MgCuAl (space group Cmcm)
functional: r2SCAN
enthalpy of formation: -0.16 eV/atom

CsLiAgCl2I (space group P21)
functional: r2SCAN+D3(BJ)-ATM+SOC
computed VBM–CBM gap: 3.55 eV

Pb$_3$SeTe$_2$ (space group Immm), +2% biaxial strain in the (001) plane
functional: PBEsol
computed VBM–CBM gap: 0.33 eV

YWN$_3$ (space group P2$_1$/m)
functional: PBEsol
ε$_s$: 19.6

ZrSn$_2$S$_4$Se$_2$ (space group Cm), +1.5% biaxial strain in the (010) plane
functional: r2SCAN+D3(BJ)
remark: without LO-TO splitting
highest phonon wavenumber at q = 0 (without LO–TO splitting): 324 cm⁻¹

RuIr$_2$ (space group I4/mmm), on the lattice of RuPt2
functional: MS0
computed VBM–CBM gap: 0.00 eV

Sn3SeTe2 (space group Immm)
functional: PBEsol
cell volume per atom: 29.5 Å^3/atom

8H-SiC (space group P63mc), -1.5% uniaxial strain along [1-100]
functional: GFN1-xTB (tight binding)
strain energy: 2.826 meV per atom
stress along the uniaxial loading direction (positive for tension): -5.347 GPa

Ge$_2$BiSbSe$_5$ (space group Cm), -0.5% uniaxial strain along [100]
functional: HSE06
cell volume per atom: 27.4 Å^3/atom

TiCr$_2$ (space group Fd$\bar{3}$m), -0.5% uniaxial strain along [111]
functional: PET-OMat-S (machine-learned potential)
cell volume per atom: 13.4 Å^3/atom
expt.: unstrained TiCr2 (P63/mmc): volume 14.05 Å³/atom (diffraction)

NaCuC2 (space group P4/mmm), +2% biaxial strain in the (110) plane
functional: r2SCAN
remark: doubtful
mean high-frequency relative permittivity: 4.339
isotropically averaged refractive index n(λ → ∞): 2.083

AgCu (space group P4/mmm)
functional: HSE06
remark: without LO-TO splitting
highest phonon wavenumber at q = 0 (without LO–TO splitting): 184 cm⁻¹

HgGa$_2$Se$_4$ (space group P$\bar{4}$2m)
functional: PBEsol
enthalpy of formation: -0.47 eV/atom

FrNaHgS$_2$ (space group I$\bar{4}$m2)
functional: PBEsol
compression modulus: 24 GPa

Mg2SrBr6 (space group P-62m)
functional: LAK
average electron effective mass: 0.32 m0

YV2Ga2 (space group I4/mmm)
functional: HSE06
remark: without LO-TO splitting
highest phonon wavenumber at q = 0 (without LO–TO splitting): 271 cm⁻¹